Calculated properties

Calculations on Mn2AsCl (No. 99) (biaxial ε∥ = -1.2%, (001) plane) with rev-vdW-DF2 yield a volume of 20.1 Å³/atom.
With optB88-vdW, we obtain for ordered Ta0.5Nb0.5Ru (No. 123) (biaxial ε∥ = -1.6%, (001) plane) a volume of 15.9 Å³/atom.
Calculations on MoCo2Ni (Pmm2) with RPBE yield a density of states N(E) averaged over approximately EF ± 0.2 eV of 1.189 states/eV per atom, an average band velocity magnitude at EF of 2.392 10⁵ m/s, a spin polarization near EF of -21.47 % and a largest atomic spin magnetic moment of 1.385 Bohr magnetons.
With revTPSS, we obtain for Rb4SeS4 (P-43m) an electron band mass of 1.79 m0.
As measured, TiO2 (Pbcn) has a band gap of 3.18 eV (powder, nanostructure, valence-loss EELS and UV-VIS diffuse reflectance). Calculations on TiO2-II (Pbcn) with GGA-PBEsol yield a computed E_gap of 2.62 eV.
Calculations on HgCoF4 (No. 60) with r²SCAN yield a magnetic moment of 0.00 μB per atom.
With r²SCAN, we obtain for KSbO3 (R-3) (+6.75% shear strain between [0001] and [11-20]) (remark: doubtful) a mh* (harmonic average over directions) of 3.575 m0.
Calculations on SnGe2SiO8 (Cmm2) with GGA-PBE yield an electron band mass of 0.25 m0.
With MACE-MPA-0+D3(BJ) (machine-learned potential), we obtain for ordered Ge0.5Si0.5O2 (No. 82) a ΔHf of -2.39 eV atom⁻¹.
Calculations on TaNb2N3 (No. 164) with SevenNet-l3i5 (machine-learned potential) yield a volume of 10.9 Å³/atom.
Calculations on 2H-CuAlO2 (No. 194) (uniaxially strained by -4.5% along [0001]) with optB88-vdW yield a minimum optical phonon frequency ω_min at the Γ point (imaginary modes negative) of 43.77 cm^-1.
With CHGNet 0.3.0 (machine-learned potential), we obtain for BaCaTi2O6 (P4/mmm) a volume of 12.4 Å³/atom.
With GGA-PBE, we obtain for Mg5ZnO6 (C2/m) (-3% biaxial strain in the (001) plane) a strain energy Es of 20.91 meV atom⁻¹ and a direction-averaged in-plane stress σip (positive for tension) of -11.85 GPa.
With HSE06@PBE, we obtain for a nanosheet of ordered MoSe0.5S1.5 (remark: doubtful) a conduction band minimum below the vacuum level of 3.37 eV.
With revPBE+D3(BJ), we obtain for ordered In0.5Ga0.5S0.75Se0.25 (No. 156) (biaxial ε∥ = +0.5%, (0001) plane) a computed smallest direct gap of 0.857 eV.
Calculations on ordered W0.5Mo0.5O2 (No. 65) (ε = +1.5% along [010], all other strain components zero) with RPBE (remark: doubtful: it includes the strain energy of another functional's geometry) yield a strain energy Es of -1.395 meV atom⁻¹.
With GGA-PBEsol, we obtain for a nanosheet of ZrTe2 (biaxial strain ε∥ = +6%) a conduction band minimum below the vacuum level of 4.94 eV.
With DFT-LDA, we obtain for RuNbN2 (No. 156) (under 6 GPa) a density of states N(E) averaged over approximately EF ± 0.2 eV of 0.384 states/eV per atom and an average band velocity magnitude at EF of 5.334 10⁵ m/s.
With GGA-PBE, we obtain for ordered Hf0.25Zr0.75O2 (No. 25) (biaxial ε∥ = +0.5%, (010) plane) a unit cell dimension a of 3.635 Å, a unit cell dimension b of 7.204 Å, a c-axis lattice parameter of 5.305 Å, a ρ_calc of 6.934 g/cc, an average nearest-neighbor distance of 2.072 Å and a minimum first-shell coordination distance d_min of Hf of 2.067 Å.
With DFT-LDA, we obtain for InGaO3 (Cm) (+2% uniaxial strain along [001]) (remark: doubtful) a mh* (harmonic average over directions) of 1.868 m0.
With MACE-MPA-0 (machine-learned potential), we obtain for Pb3Cd3STe5 (No. 47) a ΔHf of -0.32 eV atom⁻¹.
With rSCAN, we obtain for CuAu-ordered InGaSb2 (P-4m2) (+1% biaxial strain in the (001) plane) a strain energy Es of 1.330 meV atom⁻¹ and a direction-averaged in-plane stress σip (positive for tension) of 0.647 GPa.
Calculations on Cd6S5Se (No. 8) with MACE-MPA-0 (machine-learned potential) yield a volume of 26.9 Å³/atom.
Calculations on In3PAs2 (No. 156) with GGA-PBEsol yield a unit cell dimension a of 4.256 Å, a c-axis lattice parameter of 10.43 Å, a ρ_calc of 5.328 g/cc and an average nearest-neighbor distance of 2.591 Å.
Calculations on ordered HgSe0.5Te0.5 (No. 160) (under 1.5 GPa) with PBE+D3 (remark: without LO-TO splitting) yield an ω_max(Γ) of 170 cm^-1.
With r2SCAN+rVV10, we obtain for YSc3Ga3N7 (No. 107) (remark: doubtful: it includes the strain energy of another functional's geometry) a ΔHf of -1.33 eV atom⁻¹.
Calculations on NbVN2 (Pmma) (+1.5% biaxial strain in the (010) plane) with MACE-MPA-0 (machine-learned potential) yield a strain energy Es of 6.539 meV atom⁻¹ and a direction-averaged in-plane stress σip (positive for tension) of 7.009 GPa.
Calculations on ordered Hf0.5Ti0.5GeO4 (No. 6) (uniaxially strained by +1.6% along [010]) with GGA-PBEsol yield a volume of 16.9 Å³/atom.
Calculations on Pd3Ni3GeSi2 (No. 174) with GGA-PBE yield a density of states N(E) averaged over approximately EF ± 0.2 eV of 0.271 states/eV per atom.
With HSE06@PBE, we obtain for a nanosheet of Mo3S5Te (remark: doubtful) an E_vac − E_VBM of 5.75 eV.
Calculations on ordered Sn0.1Si0.4Ge0.5 (No. 44) (biaxial ε∥ = -1%, (001) plane) with GGA-PBEsol (remark: doubtful: the gap is so narrow that the bands may be crossed or inverted) yield a computed E_gap of 0.06 eV.
With DFT-LDA, we obtain for tetragonal PbO (biaxial ε∥ = -1.5%, (001) plane) a minimum optical phonon frequency ω_min at the Γ point (imaginary modes negative) of 87.90 cm^-1.